Simulation summary

compound & symmetry & system & measured & functional & remark & highest-frequency Γ mode without LO–TO splitting [1/cm] \\
\hline
tetragonal FeMn$_4$ & I4/m, no. 87 & - & - & MEAM (force field) & doubtful: it relaxed to a cell whose proportions differ from the given one's by over 8%; without LO-TO splitting & 230 \\
SrAuSeF & P4/nmm & - & - & DFT-LDA & without LO-TO splitting & 289 \\
Hf7Rh6 & R-3m & - & - & MACE-MPA-0 (machine-learned potential) & without LO-TO splitting & 225 \\
tetragonal Al$_4$Ni$_3$Ru & P4/mmm, no. 123 & - & - & PET-OMat-S (machine-learned potential) & without LO-TO splitting & 418 \\
tetragonal CoMo$_2$ & I4/mcm, no. 140 & - & - & SevenNet-0 (machine-learned potential) & without LO-TO splitting & 255 \\
tetragonal BaFe$_2$O$_6$Sn & P4/mmm, no. 123 & - & - & rigid-ion Morse (force field) & without LO-TO splitting & 847 \\
tetragonal CdPb$_3$Se$_4$ & I$\bar{4}$2m, no. 121 & - & - & r2SCAN meta-GGA & without LO-TO splitting & 157 \\
BaCdO2 & P4/mmm & - & - & HISS & without LO-TO splitting & 421 \\
monoclinic Ge$_6$S$_2$Se$_5$Sn & C2/m, no. 12 & - & - & PET-MAD-S 1.6 (machine-learned potential) & without LO-TO splitting & 256 \\
rhombohedral Al$_2$As$_3$Ga$_5$Sb$_4$ & R3m, no. 160 & - & - & PET-OMAD-S (machine-learned potential) & without LO-TO splitting & 352 \\
rhombohedral IrNi$_3$Zr$_2$ & R$\bar{3}$m, no. 166 & - & - & PET-OMat-S (machine-learned potential) & without LO-TO splitting & 325 \\
tetragonal AlMg$_2$NaSe$_4$ & I$\bar{4}$2m, no. 121 & - & - & SG4 & without LO-TO splitting & 364 \\
KMg4PAs2 & P4/mmm & - & - & DFT (PBEsol) & without LO-TO splitting & 320 \\
triclinic C$_3$H$_5$NO$_2$ & P$\bar{1}$, no. 2 & - & - & rVV10 & without LO-TO splitting & 3205 \\
rhombohedral AlBGa$_3$P$_5$ & R3m, no. 160 & - & - & DFT (PBEsol) & without LO-TO splitting & 703 \\
trigonal Al$_9$Cu$_4$Ir$_2$ & P$\bar{3}$m1, no. 164 & - & - & SevenNet-0 (machine-learned potential) & without LO-TO splitting & 333 \\
tetragonal HfIn$_5$Pt & P4/mmm, no. 123 & - & - & HISS & without LO-TO splitting & 175 \\
trigonal As$_2$Cd$_2$Sr & P$\bar{3}$m1, no. 164 & - & - & SevenNet-0 (machine-learned potential) & without LO-TO splitting & 150 \\
NiCu10Al3 & P3m1 & - & - & EAM (force field) & without LO-TO splitting & 283 \\
CaTiH6 & R-3m & - & - & DFT (PBEsol) & doubtful: it relaxed to a cell whose proportions differ from the given one's by over 8%; without LO-TO splitting & 1525 \\
tetragonal CaO$_6$V$_2$ & P4/mmm, no. 123 & - & CaO6V2 (C2/m): highest zone-centre phonon 958 cm⁻¹ (powder, Raman spectroscopy) & SevenNet-l3i5 (machine-learned potential) & without LO-TO splitting & 721 \\
trigonal Ag$_2$ClI & P3m1, no. 156 & - & - & PET-OMAD-S (machine-learned potential) & without LO-TO splitting & 187 \\
tetragonal BMg$_3$N$_3$ & P4/mmm, no. 123 & +1.5% biaxial strain in the (100) plane, other dimensions held & - & SOGGA11 & without LO-TO splitting & 1722 \\
tetragonal FeGaPt$_2$ & P4/mmm, no. 123 & - & - & PET-OMat-S (machine-learned potential) & without LO-TO splitting & 206 \\
tetragonal AsGaIn$_4$N$_4$ & I$\bar{4}$m2, no. 119 & - & - & DFT (PBEsol) & without LO-TO splitting & 534 \\
monoclinic AgLa$_3$O$_6$ & P2/m, no. 10 & - & - & DFT (PBEsol) & without LO-TO splitting & 605 \\
tetragonal Pd$_8$Ta & I4/mmm, no. 139 & - & - & GFN1-xTB (tight binding) & without LO-TO splitting & 194 \\
rhombohedral Cu$_2$In$_2$SbSn & R3m, no. 160 & - & - & DFT (PBEsol) & without LO-TO splitting & 162 \\
hexagonal CrHf$_6$Sn$_2$ & P$\bar{6}$2m, no. 189 & - & - & MACE-MPA-0 (machine-learned potential) & without LO-TO splitting & 196 \\
orthorhombic Al$_5$MoNbPt & Pmm2, no. 25 & - & - & DFT (PBEsol) & without LO-TO splitting & 384 \\
orthorhombic AlBiTe & Pnma, no. 62 & - & - & PET-OMat-S (machine-learned potential) & doubtful: it relaxed to a cell whose proportions differ from the given one's by over 8%; without LO-TO splitting & 312 \\
trigonal Al$_2$B$_2$CrNb$_3$ & P3m1, no. 156 & - & - & r2SCAN meta-GGA & without LO-TO splitting & 667 \\